Ba$_{5}$Rh$_{2}$ in C2/c by DFT (r2SCAN) -> volume per atom 39 A^3/atom
ScNiRhPd in Pmmm by DFT (r2SCAN) -> volume per atom 14 A^3/atom
AlO$_{3}$Y in Pmc2$_{1}$ by DFT (r2SCAN) -> volume per atom 11 A^3/atom [measured: AlO3Y (P63/mmc): volume = 12.34 Å³/atom (diffraction)]
Ag$_{3}$S$_{4}$Sb in I$\bar{4}$2m by DFT (r2SCAN) -> volume per atom 24 A^3/atom